Computed values

According to LDA, rubidium cadmium arsenide (RbCd$_4$As$_3$) (R-3m, rhombohedral) (+2% (0001) biaxial strain) (remark: doubtful) has a density of states N(E) averaged over approximately E$_F$ ± 0.2 eV of 0.051 states/eV per atom.
According to PBE, cubic cesium antimonide (Fm-3m, cubic) (+2.4% (110) biaxial strain, out-of-plane dimension fixed) has a lowest zone-center optical phonon frequency (negative if imaginary) of 24.87 cm⁻¹.
According to PBEsol, zinc manganite (I4$_1$/a, tetragonal) (remark: not the ground state) has a cell volume per atom of 11 Å³ per atom. As measured, ZnMn2O4 (I41/amd) has a volume of 10.80 Å³/atom (diffraction).
According to PBE, GeSiO$_4$ (P2/c, monoclinic) (+2% (001) biaxial strain, out-of-plane dimension fixed) (remark: doubtful) has an E$_{strained}$ − E$_{unstrained}$ of 10.95 meV atom⁻¹.
At the GFN1-xTB (tight binding) level, GeCSi$_{10}$ (Cm, monoclinic) (applied [010]–[001] shear of +3.38%) (remark: without LO-TO splitting) shows a highest phonon wavenumber at q = 0 (without LO–TO splitting) of 603 cm⁻¹.
At the PBE level, magnesium zirconium iridium silicide (MgZrIr$_6$Si$_4$) (P6/mmm, hexagonal) shows a density of states N(E) averaged over approximately E$_F$ ± 0.4 eV of 0.366 states/eV per atom.
According to LDA, intermetallic Li$_2$MgHg (Fm-3m, cubic) has an E$_{form}$ of -0.3 eV per atom.
At the WC level, manganese selenate (Cmcm, orthorhombic) (spin polarization neglected) (remark: doubtful: it includes the strain energy of another functional's geometry) shows an energy relative to the FM-initialized state of -492.8 meV per Mn atom.
At the vdW-DF-cx level, Sc2YAl3O9 (Cmmm) (at 2 GPa) shows a calculated bandgap energy of 1.6 eV.
According to RPBE, TiFe3Co2 (Cmmm) (-3% biaxial strain in the (010) plane) (remark: doubtful) has a density of states N(E) averaged over approximately E$_F$ ± 0.2 eV of 0.675 states/eV per atom, a spin polarization P close to the Fermi level of -30.85 % and a maximum atom-resolved spin moment of 2.499 μ_B.
At the SevenNet-l3i5+D3(BJ) (machine-learned potential) level, PbZn3Se2Te2 (Cm) (+2.4% biaxial strain in the (010) plane) shows an E$_{strained}$ − E$_{unstrained}$ of 5.612 meV atom⁻¹ and a half-trace of the in-plane stress tensor (compression negative) of 1.359 GPa.
According to r2SCAN, ZnTe (F-43m) has an E$_{form}$ of -0.6 eV per atom. Experimentally, it has a formation enthalpy of -120 kJ/mol, or -0.624 eV/atom (zincblende (B3), 298 K).
According to MACE-MPA-0 (machine-learned potential), yttrium scandium aluminum oxide (YScAl$_2$O$_6$) (R3, rhombohedral) has an E$_{form}$ of -3.3 eV per atom.
At the SevenNet-l3i5 (machine-learned potential) level, SnPbO$_2$Te (I4mm, tetragonal) shows a G$_H$ of 16.11 GPa, a polycrystalline Young's modulus (Hill) of 43.02 GPa, an elastic stiffness coefficient c$_{11}$ of 94.86 GPa, an elastic stiffness coefficient c$_{12}$ of 79.21 GPa, an elastic stiffness coefficient c$_{13}$ of 17.31 GPa and an elastic stiffness coefficient c$_{33}$ of 42.81 GPa.
At the AM05 level, InGa3Sb3As (P3m1) shows an E$_{form}$ of -0.1 eV per atom.
According to r2SCAN, ZrAg3B2 (P6/mmm) has a calculated bandgap energy of 0.0 eV.